At the DFT-PBEsol level, YSc4AlN6 in P4mm, No. 99 (+2% biaxial strain in the (001) plane, other dimensions held) shows a mean nearest-neighbour distance of 2.146 angstrom, a shortest Sc–neighbor distance in the first coordination shell of 2.053 angstrom and a maximum distance from Sc to its first-shell neighbors of 2.301 angstrom.

According to DFT-PBEsol, a sheet of C (-1% uniaxial strain in its plane, at right angles to a shortest lattice vector) has a softest optical mode frequency at q = 0 (negative if unstable) of 874.0 1/cm.

At the DFT-PBE level, BiNiO3 in R3c, No. 161 (+4.5% biaxial strain in the (11-20) plane) shows a largest atomic spin magnetic moment of 0.645 μB, an energy difference ΔE with respect to the unstrained lattice of 22.29 meV atom⁻¹ and a mean in-plane stress σ∥ (positive = tensile) of 6.530 GPa. Experiment gives unstrained BiNiO3 (P-1) an ordered moment of 1.76 μB (for Ni, 5 K, neutron powder diffraction).

At the DFT-PBE level, ZrIrSi2 in Pmn21 (on the lattice of TiIrSi2) shows a density of electronic states g(E) within roughly 0.2 eV on either side of the Fermi level of 0.429 states/eV per atom.

At the HSE06+D3(BJ) level, alpha-Al2O3 in R-3c, No. 167 shows a calculated VBM–CBM gap of 7.68 eV. Experiment gives it a band gap of 8.7 eV (α, single crystal).

At the PET-OMAD-S (machine-learned potential) level, monoclinic HfO2 (+1% uniaxial strain along [010]) shows a volume of 11.3 Å³/atom. Experiment gives unstrained HfO2 (P21/c) a volume of 11.53 Å³/atom (diffraction).

At the DFT-PBEsol level, CdZnSn2O6 in R3 (+1.5% uniaxial strain along [0001]) shows a volume of 12.2 Å³/atom.

According to DFT (LDA), Tl2TeCl6 in Fm-3m, No. 225 (+1% uniaxial strain along [001]) has a calculated lowest direct band-gap energy E_dir of 2.409 eV.